Computed values

SiO₂ [I4₁/amd] was studied in DFT (PBEsol) (remark: without LO-TO splitting), where its top zone-centre optical mode equals 922 1/cm. Experimentally, SiO2 (rutile (stishovite), P42/mnm) has a highest zone-centre phonon of 967 cm⁻¹ (Raman scattering).
LiAgSiO₃ [Pmm2] was studied in MACE-MPA-0 (machine-learned potential) (remark: without LO-TO splitting), where its top zone-centre optical mode equals 1068 1/cm.
Cd4P2Se [P-6m2] was studied in PET-OMAD-S (machine-learned potential) (remark: without LO-TO splitting), where its top zone-centre optical mode equals 342 1/cm.
Within rVV10, SnCdS2 [P4/mmm] (remark: without LO-TO splitting) is found to have a top zone-centre optical mode of 179 1/cm.
hcp Y [P6₃/mmc] was studied in DFT-LDA (remark: without LO-TO splitting), where its top zone-centre optical mode equals 152 1/cm.
ordered Hf₀.₅Ti₀.₅N [P4/nmm] was studied in DFT (PBE) (remark: without LO-TO splitting), where its top zone-centre optical mode equals 609 1/cm.
Within DFT (PBE), GaAl₂Sb₃ [I4̄m2] (-1% uniaxial strain along [001]) (remark: without LO-TO splitting) is found to have a top zone-centre optical mode of 326 1/cm.
Ga₂NP [P4̄m2] was studied in DFT (PBE) (remark: without LO-TO splitting), where its top zone-centre optical mode equals 478 1/cm.
Within DFT (PBEsol), B2 AlPd (+1.6% uniaxial strain along [110]) (remark: without LO-TO splitting) is found to have a top zone-centre optical mode of 247 1/cm.
Within SevenNet-l3i5 (machine-learned potential), CoIrNi₂Si₄ [Pm] (remark: without LO-TO splitting) is found to have a top zone-centre optical mode of 399 1/cm.
Within DFT (PBEsol), B₆P [R3̄m] (remark: without LO-TO splitting) is found to have a top zone-centre optical mode of 1057 1/cm.
Within MACE-MPA-0+D3(BJ) (machine-learned potential), ordered Mg₀.₂Zn₀.₈S [R3m] (remark: without LO-TO splitting) is found to have a top zone-centre optical mode of 384 1/cm.
A freestanding sheet of SnPtSe₄ (+2% biaxial strain in its plane) was studied in DFT (r2SCAN) (remark: without LO-TO splitting), where its top zone-centre optical mode equals 230 1/cm.
SrHfP₂ [R3̄m] (at 0.5 GPa) was studied in DFT (PBEsol) (remark: without LO-TO splitting), where its top zone-centre optical mode equals 328 1/cm.
Within DFT (PBEsol), LaYTa₂O₈ [C2] (remark: without LO-TO splitting) is found to have a top zone-centre optical mode of 796 1/cm.
Within DFT (PBE), CuHfN₂ [P3m1] (remark: without LO-TO splitting) is found to have a top zone-centre optical mode of 627 1/cm.
Within DFT (PBEsol), TlBiO₃ [Pbcm] (remark: without LO-TO splitting) is found to have a top zone-centre optical mode of 661 1/cm.
B1 TiC was studied in rev-vdW-DF2 (remark: without LO-TO splitting), where its top zone-centre optical mode equals 518 1/cm.
Within DFT (PBEsol), SnSiO4 [Pmn21] (-0.75% biaxial strain in the (100) plane) (remark: without LO-TO splitting) is found to have a top zone-centre optical mode of 883 1/cm.
KHgCl₃ [Pm3̄m] was studied in SevenNet-l3i5 (machine-learned potential) (remark: without LO-TO splitting), where its top zone-centre optical mode equals 215 1/cm.
HfTaC₂ [P4/mmm] was studied in PET-OMAD-S (machine-learned potential) (remark: without LO-TO splitting), where its top zone-centre optical mode equals 633 1/cm.
Ca₂FeTaO₆ [I4/m] was studied in PET-OMat-S (machine-learned potential) (remark: not the ground state; without LO-TO splitting), where its top zone-centre optical mode equals 825 1/cm.
Within DFT (PBE), Bi₂O₂Se [I4/mmm] (remark: without LO-TO splitting) is found to have a top zone-centre optical mode of 417 1/cm.
Within optB88-vdW, ZrSSe [P3m1] (remark: without LO-TO splitting) is found to have a top zone-centre optical mode of 307 1/cm.